DFT results

La3B2N3 (P2/m) / r2SCAN / heat of formation: -1.2 eV/atom
NaAlTe2 (I4/mcm, #140) / r²SCAN+rVV10 / heat of formation: -0.8 eV/atom
Ba2PdZn (Amm2, #38) / PBE / heat of formation: -0.4 eV/atom
B2 YTl / r2SCAN / heat of formation: -0.5 eV/atom
SrAgP (P6_3/mmc, #194) / PBE / heat of formation: -0.8 eV/atom
Ti4InC2S (P-6m2, #187) / r2SCAN / heat of formation: -1.1 eV/atom
Ca3Re2N6 (I4/mmm, #139) / PBEsol / heat of formation: -0.8 eV/atom
LiHf2N3 (Immm, #71) / r2SCAN / heat of formation: -1.8 eV/atom
Tl4Ge3Te5 (P1, #1) / r²SCAN+rVV10 / heat of formation: -0.1 eV/atom
Ti(SeO3)(SeO4) (P3) / r²SCAN+rVV10 / heat of formation: -1.5 eV/atom
BaH(BH4) (F-43m) / r²SCAN+rVV10 / heat of formation: -0.5 eV/atom
TlAgTe2 (R-3m) / PBE / heat of formation: -0.1 eV/atom; vs measured: TlAgTe2 (I-4m2): formation enthalpy -0.1609 eV/atom (298 K, EMF)
LiNO3 (R-3c, #167) / r²SCAN+rVV10 / heat of formation: -1.1 eV/atom; vs measured: formation enthalpy -483.1 kJ/mol (298 K)
rock-salt YP / r2SCAN / heat of formation: -1.9 eV/atom; vs measured: formation enthalpy -73.7 kcal/mol (NaCl type)
Re (R-3m, #166) / r2SCAN / heat of formation: 0.0 eV/atom
LiCoAlSi (F-43m) / r2SCAN / heat of formation: -0.3 eV/atom
Tl2HfAs2O6 (R-3m, #166) / HSE06 / heat of formation: -1.7 eV/atom
zircon-type ScVO4 / PBEsol / heat of formation: -3.0 eV/atom
Ra2Pt (P-3m1, #164) / r2SCAN / heat of formation: -0.6 eV/atom
AgHgGaTe3 (Cm, #8) / HSE06+D3 / heat of formation: -0.3 eV/atom
Ba2SnS3F2 (Pnma, #62) / r2SCAN / heat of formation: -2.5 eV/atom
TlBiSe2 (R-3m) / r2SCAN / heat of formation: -0.5 eV/atom
LaAlGe (I4_1md, #109) / r2SCAN / heat of formation: -0.8 eV/atom
SrZnSi (P6_3/mmc, #194) / r2SCAN / heat of formation: -0.5 eV/atom
Cs2SnBiAs (Ima2, #46) / r2SCAN / heat of formation: -0.5 eV/atom
Bi2ICl (Cm, #8) / optB86b-vdW / heat of formation: -0.5 eV/atom
YMgAg (P-62m) / r2SCAN / heat of formation: -0.3 eV/atom
PbS (I4_1/amd, #141) / r²SCAN+rVV10 / heat of formation: -0.7 eV/atom; vs measured: PbS (Fm-3m): formation enthalpy -100.4 kJ/mol (298 K)
LaAcPt2Si2 (P-6m2, #187) / PBEsol / heat of formation: -1.1 eV/atom
NaNbN2 (Pna2_1, #33) / r²SCAN+rVV10 / heat of formation: -1.0 eV/atom
HfNi4Sn (F-43m, #216) / r2SCAN / heat of formation: -0.4 eV/atom
BaTl2Sb2 (P-6m2, #187) / r²SCAN+rVV10 / heat of formation: -0.4 eV/atom